Computed values

## Mg3O2S (P-3m1, #164)
PBE results
mean electron effective mass: 0.28 m_e

## hafnium titanate (I-4m2, #119), P = 10 GPa
PET-OMAD-S+D3(BJ) (machine-learned potential) results
volume: 11.8 Å³/atom

## silica (Ima2, #46)
PBE results
mean electron effective mass: 1.23 m_e
measured: SiO2 (amorphous): electron mass = 0.5 m_e (film, tunnelling effective mass, thermally grown thin oxide, Fowler-Nordheim tunnelling)

## Ti3CN2 (P-3m1), +1% biaxial strain in the (0001) plane
GFN1-xTB (tight binding) results
remark: without LO-TO splitting
highest zone-center phonon frequency: 491 cm-1

## ZrNbO4 (P-4m2)
LDA results
density: 6.606 g/cm³
mean distance to the nearest neighbour: 2.055 Å
lattice constant a: 3.533 Å
lattice constant c: 4.996 Å
mean distance from the Nb site to its 8 nearest neighbours: 2.152 Å

## CGa2NTi4 (P-3m1, #164)
PBEsol results
density of states within about 0.2 eV of the Fermi level: 0.412 states/eV per atom

## B1 indium nitride, -1.5% isotropic strain within the (001) plane
PBEsol results
remark: without LO-TO splitting
highest zone-center phonon frequency: 329 cm-1
measured: InN (F-43m): highest zone-centre phonon = 457 cm⁻¹ (film, Raman scattering)

## AgCl2Cu (P3m1, #156), -1.2% isotropic strain within the (0001) plane
PET-OMat-S (machine-learned potential) results
remark: without LO-TO splitting
highest zone-center phonon frequency: 250 cm-1

## S4SnZr (P-4m2, #115), P = 4 GPa
PBE results
calculated band gap: 0.00 eV

## strontium magnesium niobate (P-3m1, #164)
PBE results
lattice constant a: 5.705 Å
lattice constant c: 7.004 Å
density: 5.190 g/cm³
mean distance to the nearest neighbour: 2.145 Å
measured: a = 5.638, c = 6.92 Å (hexagonal perovskite, ceramic, 298 K), density = 5.378 g/cm³ (hexagonal perovskite, ceramic, X-ray density)

## molybdenum monocarbide (P6_3mc, #186)
PBEsol results
density: 7.660 g/cm³
mean distance to the nearest neighbour: 2.041 Å
lattice constant a: 3.529 Å
lattice constant c: 8.682 Å
mean distance from the Mo site to its 4 nearest neighbours: 2.057 Å
measured: MoC (WC type, P-6m2): density = 8.774 g/cm³ (298 K, theoretical, from lattice constants)

## Ta5C2N3 (R-3m)
PBE results
volume: 11.0 Å³/atom